DFT results

## Bi₂Te₃ in R3̄m
HSE06@PBE results
calculated smallest direct gap: 0.532 eV
experimental value: smallest direct gap = 0.18 eV

## 2H-WSe₂ in P6₃/mmc
GFN1-xTB (tight binding) results
volume: 18.9 Å³ per atom
experimental value: volume = 20.15 Å³/atom (diffraction)

## VAu₄ in I4/m, +1.2% equibiaxial strain in (110)
DFT-PBE results
volume: 17.3 Å³ per atom

## γ-MoC in P6̄m2
DFT-PBEsol results
volume: 10.1 Å³ per atom

## ZrSi₄C₅ in R3m
DFT-PBE results
electron effective mass: 0.34 electron masses

## Li₂Co₃TaO₈ in R3̄m
DFT-PBE results
bulk modulus: 136 GPa

## In4S5Se in C2, +2.4% biaxial strain in the (010) plane
PBE0 results
remark: doubtful: the step to a band edge, which was taken from another method's bands, may not hold here
calculated smallest direct gap: 1.414 eV

## Ga₂SeS in P6̄m2, (0001) biaxial strain, ε∥ = -1.5%, ε⊥ = 0
PBE+D3(BJ) results
mean distance to the nearest neighbour: 2.392 Å
shortest distance from S to its first shell of neighbours: 2.351 Å
longest distance from S to its first shell of neighbours: 2.351 Å

## HfTiO₄ in Pmn2₁
DFT-PBEsol results
lattice constant a: 3.882 Å
lattice constant b: 6.208 Å
lattice constant c: 9.223 Å
density: 4.338 g/cm³
mean distance to the nearest neighbour: 1.883 Å
experimental value: HfTiO4 (Pbcn): density = 7.21 g/cm³

## Fe₂SbPSe₆, two-dimensional structure, under an in-plane biaxial strain of +3%
DFT-PBEsol results
remark: doubtful
work function: 4.60 eV

## Ni3Au2Cd3 in Pmmm, +1.6% biaxial strain in the (001) plane
DFT-PBE results
remark: doubtful
density of states within about 0.2 eV of the Fermi level: 0.421 states/eV per atom

## tetragonal PbTiO3 in P4mm
SCAN results
volume: 13.1 Å³ per atom
experimental value: volume = 12.66 Å³/atom (90 K, diffraction)

## NiAu in C2/m, -3% equibiaxial strain in (100)
DFT-PBEsol results
density of states within about 0.2 eV of the Fermi level: 1.162 states/eV per atom
spin polarisation near the Fermi level: -57.75 %
largest spin moment on one atom: 0.329 μB
mean in-plane stress, positive in tension: -10.66 GPa

## Li₂TaNbO₆ in Pmm2
DFT-PBEsol results
calculated smallest direct gap: 2.457 eV

## Sn₂Si₃Ge₅ in Imm2, [010] axis strained uniaxially by +3%
vdW-DF-cx results
energy relative to the unstrained cell: 7.136 meV/atom
uniaxial stress, positive in tension: 2.988 GPa

## InBAl₄N₆ in Cm
MACE-MPA-0 (machine-learned potential) results
volume: 10.6 Å³ per atom

## WMoS₂Se₂ in P6̄m2
PET-OMAD-S+D3(BJ) (machine-learned potential) results
formation energy: -0.85 eV per atom

## Zn3As2O8 in C2/c, on the lattice of Zn3P2O8
HSE06@PBE results
calculated band gap: 4.17 eV

## MgZnSe₂ in P3m1
DFT (LDA) results
formation energy: -0.90 eV per atom

## NaCuClI in P4/mmm
revPBE results
volume: 26.7 Å³ per atom

## Li₂Ni₂SbO₆ in C222₁
PBE+U results
lattice constant a: 5.273 Å
lattice constant b: 8.908 Å
lattice constant c: 10.07 Å

## Sn₃CdO₄ in P3m1
rev-vdW-DF2 results
hole mass (harmonic mean over directions): 0.490 m_e

## ice VIII (H₂O), -0.5% equibiaxial strain in (001)
PBE+D3(BJ) results
energy relative to the unstrained cell: 0.216 meV/atom
mean in-plane stress, positive in tension: -0.284 GPa

## Ta₃NbO₁₀ in Pm
DFT-PBE results
hole mass (harmonic mean over directions): 2.026 m_e

## SrCo₂As₂ in I4/mmm, sheared by +2.25% between the [001] and [110] axes
DFT (r2SCAN) results
density of states within about 0.2 eV of the Fermi level: 0.556 states/eV per atom
spin polarisation near the Fermi level: 21.55 %
largest spin moment on one atom: 0.628 μB

## GaAl₂BAs₄ in Cm, [100] axis strained uniaxially by +2.4%
DFT (r2SCAN) results
hole mass (harmonic mean over directions): 0.217 m_e
energy relative to the unstrained cell: 4.893 meV/atom
uniaxial stress, positive in tension: 3.193 GPa

## CaCdAsI in Pmm2
PET-MAD-S 1.6 (machine-learned potential) results
formation energy: -0.91 eV per atom

## rock-salt AlN
PBEsol0 results
calculated smallest direct gap: 7.859 eV
experimental value: AlN (F-43m): smallest direct gap = 5.93 eV (film, spectroscopic ellipsometry)

## AlP in P6₃/mmc
DFT (LDA) results
remark: without LO-TO splitting
highest zone-center phonon: 545 cm⁻¹

## Ga7N2P3As2 in Cm
SevenNet-0 (machine-learned potential) results
remark: without LO-TO splitting
highest zone-center phonon: 367 cm⁻¹

## fcc Pt
DFT-PBE results
bulk modulus: 253 GPa
experimental value: bulk modulus = 276 GPa (fcc, 298 K, annealed)

## hcp Mg in P6₃/mmc
PBE+D3 results
volume: 22.1 Å³ per atom
experimental value: volume = 23.24 Å³/atom (diffraction)